First-principles data

| formula | space group | method | remark | highest-frequency Γ mode without LO–TO splitting [cm⁻¹] | experimental value |
|---|---|---|---|---|---|
| Co3Al4 | #166 | PET-OMat-S (machine-learned potential) | without LO-TO splitting | 367 | - |
| AuSbTe | #15 | PET-OMAD-S (machine-learned potential) | doubtful: it relaxed to a cell whose proportions differ from the given one's by over 8%; without LO-TO splitting | 159 | highest zone-centre phonon = 159 cm⁻¹ (micro-Raman) |
| ordered Rb0.2K0.8F | #12 | PBEsol | without LO-TO splitting | 252 | - |
| Mg2ZrO4 | #12 | PBEsol | without LO-TO splitting | 706 | - |
| MgCd4SeTe4 | Cm | PET-MAD-S 1.6 (machine-learned potential) | without LO-TO splitting | 266 | - |
| Ba2AgCu | #11 | PET-OMAD-S (machine-learned potential) | without LO-TO splitting | 122 | - |
| Mg3Zn3Ga2 | Cmcm | PET-OMAD-S (machine-learned potential) | without LO-TO splitting | 222 | - |
| Fe3Al2B2 | #65 | r²SCAN | without LO-TO splitting | 893 | - |
| Sr2O5I | #5 | SevenNet-0 (machine-learned potential) | without LO-TO splitting | 625 | - |
| Zr3Ir2AuAl3 | #189 | PBEsol | without LO-TO splitting | 328 | - |
| MgV4AlC2 | #187 | PBEsol | without LO-TO splitting | 724 | - |
| ordered Hf0.25Zr0.5Ti0.25N | #12 | PET-MAD-S 1.6 (machine-learned potential) | without LO-TO splitting | 550 | - |
| Na2LiRhH6 | #225 | MACE-MPA-0 (machine-learned potential) | without LO-TO splitting | 1840 | - |
| TiP2O6F2 | P-3m1 | rVV10 | without LO-TO splitting | 1110 | - |
| Nb6Mo5Ge | #71 | PBEsol | without LO-TO splitting | 258 | - |
| Pt4NiGa | Cmmm | PET-OMat-S (machine-learned potential) | without LO-TO splitting | 234 | - |